Calculated properties

According to r²SCAN0, orthorhombic calcium zirconate (Pnma) has an average volume per atom of 12.7 Å³ per atom. Experiment gives it a volume of 12.87 Å³/atom (diffraction). At the r²SCAN+D4 level, CsCl-type PdAl shows an average volume per atom of 14.1 Å³ per atom.